Simulation summary

With PBEsol, we obtain for trigonal Ta4W5 [P-3m1] an average volume per atom of 16.4 A^3/atom.
Calculations on PtMn [P4/mmm] with HSE06 yield an average volume per atom of 15.2 A^3/atom. In the lab, it shows a volume of 14.66 Å³/atom (diffraction).
With AM05, we obtain for AuSbO2 [R-3m] (-2% biaxial strain in the (0001) plane) an average volume per atom of 17.2 A^3/atom.
Calculations on monoclinic C2H12N12O4 [C2/c] (at 1 GPa) with PET-MAD-S 1.6+D3(BJ) (machine-learned potential) yield an average volume per atom of 8.6 A^3/atom. Experimentally, C2H12N12O4 (C2/c) at ambient pressure has a volume of 9.21 Å³/atom (173 K, diffraction).
With PBEsol, we obtain for orthorhombic Co3HgZn2Zr3 [Amm2] an average volume per atom of 15.5 A^3/atom.
Calculations on orthorhombic AgMoPd4 [Pmmm] (+2.4% biaxial strain in the (010) plane) with PET-OMAD-S (machine-learned potential) yield an average volume per atom of 15.2 A^3/atom.
With PBEsol, we obtain for orthorhombic Na2NiO2 [Immm] an average volume per atom of 12.2 A^3/atom. When Na2NiO2 (Cmc21) is measured, the volume is 11.84 Å³/atom (diffraction).
Calculations on orthorhombic F5GaZn [Immm] (+3% uniaxial strain along [100]) with PET-MAD-S 1.6+D3(BJ) (machine-learned potential) yield an average volume per atom of 12.5 A^3/atom.
With r2SCAN, we obtain for trigonal CNbZr [P-3m1] (at 5 GPa) an average volume per atom of 15.2 A^3/atom.
Calculations on tetragonal Mn2Ni2PdPt [P4/mmm] with HSE06 yield an average volume per atom of 14.0 A^3/atom.
With r2SCAN, we obtain for tetragonal CoNi6Si7 [P4/mmm] (-1.5% biaxial strain in the (100) plane) an average volume per atom of 10.8 A^3/atom.
Calculations on YGe2 [P6/mmm] with PBEsol yield an average volume per atom of 21.0 A^3/atom.